Mg2Zn5S5Te2 (space group R3m); PBEsol; single-crystal elastic constant C33 108.8 GPa; single-crystal elastic constant C44 20.61 GPa; VRH Poisson's ratio 0.322; speed of sound (longitudinal, polycrystalline) 4.763 km/s; polycrystalline transverse sound velocity 2.441 km/s; ΘD (elastic) 288.0 K
rhombohedral Hf3Te2Se (space group R32); HSE06; G_VRH 67.98 GPa; VRH Young's modulus 170.9 GPa; single-crystal elastic constant C11 165.8 GPa; single-crystal elastic constant C12 73.53 GPa; single-crystal elastic constant C13 93.93 GPa; single-crystal elastic constant C33 217.1 GPa
cubic perovskite BaFeO3, +2.4% biaxial strain in the (111) plane; r2SCAN; net spin moment 0.8 μB/atom; vs measured: unstrained BaFeO3 (cubic perovskite, Pm-3m): saturation moment per atom 0.7 μB (powder, in a saturating field, magnetisation)
tetragonal Hf2CuNi3Al2 (space group P-4m2); HSE06; average volume per atom 14 Å^3/atom
ζ′-Au5Sn, at 10 GPa; PBEsol (remark: without LO-TO splitting); highest phonon wavenumber at q = 0 (without LO–TO splitting) 166 cm^-1
orthorhombic Cd2ZnSSe2 (space group Imm2); Stillinger-Weber (force field) (remark: without LO-TO splitting); highest phonon wavenumber at q = 0 (without LO–TO splitting) 424 cm^-1
rhombohedral CdZnSn2O6 (space group R3); HSE06+BSE; refractive index at 589 nm including excitonic effects 2.112
orthorhombic ZrCo2Ge (space group Immm); r2SCAN+rVV10; DOS near EF (about ±0.4 eV) 0.217 states/eV per atom; spin polarisation of the electronic states near the Fermi level 81.30 %; largest atomic spin magnetic moment 1.186 μB